Simulation summary

At the r²SCAN level, Ca2Cu3Si5 (Ibam) shows a density of 4.23 g/cm³, a formation energy ΔEcp relative to the most competing phases of 52 meV per atom, an E_coh of 4.27 eV atom⁻¹ and a D(EF) of 0.23 per eV per atom.

At the r²SCAN level, SrAl2H2 (P-3m1) shows an E_form of -0.37 eV atom⁻¹.

According to r²SCAN, L12 Ni3Cu has a density of 9.30 g/cm³, a formation energy ΔEcp relative to the most competing phases of 54 meV per atom, an E_coh of 4.41 eV atom⁻¹ and a D(EF) of 0.83 per eV per atom.

At the r²SCAN+U level, the rubidium chromium oxide RbCr3O8 (C2/m) shows an E_form of -1.96 eV atom⁻¹.

According to r²SCAN+U, CrTaO4 (P2/c) has a B0 of 224 GPa. Measurements on CrTaO4 (alloy, P42/mnm) find a bulk modulus of 181 GPa.

At the r²SCANh level, the silver bismuth tungsten oxide AgBiW2O8 (C2/m) (remark: without LO-TO splitting) shows a top zone-centre optical mode of 934 cm^-1.

According to r²SCAN, Na4GaAl2Si3O12Br (Cc) has a net spin moment of 0.00 Bohr magnetons per atom.

At the r²SCAN level, WCoSi (Pnma) (remark: the magnetic order is undecided) shows a largest atomic magnetic moment of 0.36 μ_B, a volume magnetization μ0M of 0.00 T, an abs((N_↑ − N_↓)/(N_↑ + N_↓)) at EF of 0.00 % and an energy advantage of parallel spin alignment over the best alternative arrangement of -2 meV per magnetic atom.

According to r²SCAN, with independent particles, the silver cadmium telluride AgCdTe4 (P21/c) has a k (film, λ = 193 nm) of 2.19 and a n_film(193 nm) of 1.65.

At the r²SCAN, quasi-harmonic to first order level, the titanium niobium carbide TiNb2C3 (C2/m) shows an αV/3 at 300 K (r2SCAN) of 6.3 ppm/°C, an average linear thermal expansion coefficient from 300 to 1000 K calculated with r2SCAN of 7.57 ppm/°C, a Grüneisen γ (300 K, r²SCAN) of 1.95 and a constant-volume thermal pressure coefficient at 300 K from the r2SCAN functional of 5.44 MPa/K.

According to HSE06, ordered MgSe0.2S0.8 (I4/mmm) has a calculated lowest direct bandgap of 3.67 eV, a calculated energy gap including spin-orbit interaction of 3.44 eV, a density of 3.01 g/cm³ and a formation energy ΔEcp relative to the most competing phases of 14 meV per atom.

At the r²SCAN+rVV10, with independent particles level, the lanthanum aluminum oxide La3AlO (Pm-3m) shows a k (film, λ = 193 nm) of 1.72 and a n_film(193 nm) of 0.98.

At the r²SCAN level, Sc3SbTe2 (C2/c) shows an E_form of -1.25 eV atom⁻¹.

According to r²SCAN, a (10-12)-oriented surface of apatite-type Sr5V3O12Cl has an IP of 5.43 eV.

According to r²SCAN, a (210)-oriented surface of DyTiSbO6 (Pna21) has a surface energy of 1.26 J/m^2.

At the r²SCAN level, the praseodymium zinc germanide PrZn2Ge2 (I4/mmm) shows a density of 7.11 g/cm³, a formation energy ΔEcp relative to the most competing phases of 43 meV per atom and a D(EF) of 0.37 per eV per atom.

At the Meep, on r²SCAN with the gap of HSE06 level, Sr2TmRuO6 (P21/c) shows a WGP extinction ratio at 365 nm of 6.9 dB and a pass-axis transmittance of the wire grid at 365 nm of 79 %.

According to HSE06, NbBO4 (I41/amd) (temperature: 300) has a c-axis lattice thermal conductivity at 300 K from the Boltzmann transport equation with HSE06 of 49.72 W/m·K.

According to r²SCAN with the gap of HSE06, with independent particles, the silver zinc tin telluride Ag2ZnSnTe4 (I-4) has a maximum principal long-wavelength index of refraction of 3.19 and an oscillator energy in the single-oscillator model of refractive index dispersion of 2.5 eV.

According to HSE06, SrScSi4N7 (P63mc) has a calculated lowest direct bandgap of 4.47 eV.

According to r²SCAN, a (112)-oriented surface of Ba8Bi4H2O (I4/mmm) has a surface energy of 0.48 J/m^2.

At the HSE06 level, CuHg2AlTe4 (Pmn21) shows an E_form of -0.39 eV atom⁻¹.

At the HSEsol level, BaLa4Ti4O15 (P3c1) shows a calculated band gap of 4.59 eV. When BaLa4Ti4O15 (P-3c1) is measured, the band gap is 3.85 eV (powder, diffuse reflectance onset).

According to r²SCAN+rVV10, the barium scandium oxide Ba3Sc4O9 (R-3m) has a density of 5.36 g/cm³, a formation energy ΔEcp relative to the most competing phases of -20 meV per atom and an E_coh of 6.67 eV atom⁻¹.

At the r²SCAN level, the titanium aluminum germanide TiAlGe (I41/amd) shows an ω_log of 22.9 meV and a r2SCAN-calculated λ × mean-squared phonon energy of 192 meV².

According to Boltzmann equation in the hybrid HSE06, the silver zinc aluminum oxide AgZn2AlO4 (I-42m) (temperature: 300) has a direction-averaged lattice thermal conductivity κ_lat at 300 K from the HSE06 phonon BTE of 5.82 W/m·K, a LTC in the most thermally resistive direction at 300 K from the phonon Boltzmann equation at the HSE06 level of 5.13 W/m·K, an anisotropy factor κ_lat(max)/κ_lat(min) at T = 300 K from the BTE with the HSE06 hybrid functional of 1.20, an average phonon linewidth-to-frequency ratio at 300 K from the Boltzmann transport equation with HSE06 of 2.12 % and a relative coherence contribution to the lattice thermal conductivity at 300 K (BTE, HSE06) of 3.41 %.

At the r²SCAN level, the (110) surface of Rh3CdB (Pm-3m) shows a surface energy of 1.93 J/m^2.

According to r²SCAN, the calcium hafnium oxide Ca2Hf3O8 (C2/m) has a calculated band gap of 4.73 eV.

According to r²SCAN, the (01-12) surface of MgPd2Sn2 (P-3m1) has a work function Φ of 4.41 eV.

At the Boltzmann equation in r²SCAN level, the barium zirconium oxide Ba3Zr2O7 (I4/mmm) shows a wave-like tunneling fraction of the lattice thermal conductivity at 300 K from the Boltzmann transport equation with r2SCAN of 13.61 %, a ratio of maximum to minimum directional lattice thermal conductivity at 300 K from the Boltzmann transport equation with the r2SCAN functional of 1.87, a lowest directional κL at 300 K (r2SCAN, phonon BTE) of 2.06 W/m·K, a mean phonon Γ/ω (r2SCAN, 300 K) of 4.5 % and an average lattice thermal conductivity at 300 K from the Boltzmann transport equation with r2SCAN of 3.26 W/m·K.

At the r²SCAN level, Mg2Si2SbP3 (C2) shows a density of 2.90 g/cm³, a formation energy ΔEcp relative to the most competing phases of 66 meV per atom and an E_coh of 3.57 eV atom⁻¹.

According to r²SCAN+rVV10, the tantalum telluride Ta3Te2 (I4/mmm) has a B0 of 69 GPa.